First-principles data

CsRbC2O4 (Pnma, No. 62)
functional: r²SCAN+rVV10
mean atomic volume: 16.8 Å³/atom

Ru2Pt (P-3m1)
functional: DFT-r2SCAN
mean atomic volume: 14.2 Å³/atom

HfS2 (P63mc, No. 186)
functional: r²SCAN+D4
mean atomic volume: 23.1 Å³/atom

BeGa2SiAs4 (I-4, No. 82)
functional: DFT-r2SCAN
mean atomic volume: 20.7 Å³/atom

NaCuMgSnS4 (Pc, No. 7)
functional: DFT-HSE06
mean atomic volume: 23.5 Å³/atom

Ba4Te3 (R-3m, No. 166)
functional: DFT-r2SCAN
mean atomic volume: 49.5 Å³/atom

CsTaP2 (C2/c, No. 15)
functional: DFT-r2SCAN
mean atomic volume: 36.4 Å³/atom

ScO(OH) (I4/m)
functional: r²SCAN+rVV10
mean atomic volume: 11.9 Å³/atom

W7Sb8Se14 (P3, No. 143)
functional: r²SCAN+D4
mean atomic volume: 27.1 Å³/atom

Cs12Ag5BiCuV5Te24 (P1, No. 1)
functional: r²SCAN+rVV10
mean atomic volume: 38.9 Å³/atom

V3O2Te4 (C2/m, No. 12)
functional: r²SCAN+rVV10
mean atomic volume: 23.6 Å³/atom

Cs2PbW2MoO12 (C2, No. 5)
functional: DFT-r2SCAN
mean atomic volume: 16.1 Å³/atom

MnNb2O6 (P21/c, No. 14)
functional: DFT-r2SCAN
mean atomic volume: 11.7 Å³/atom
measured: MnNb2O6 (Pbcn): volume 11.73 Å³/atom (diffraction)

Te2O5 (P21, No. 4)
functional: DFT-r2SCAN
mean atomic volume: 14.2 Å³/atom
measured: volume 13.85 Å³/atom (diffraction)

PdSe (P42/mbc, No. 135)
functional: DFT-r2SCAN
mean atomic volume: 20.1 Å³/atom
measured: volume 19.50 Å³/atom (153 K, diffraction)

ZrSn2O6 (P-31m)
functional: DFT-HSE06
mean atomic volume: 12.1 Å³/atom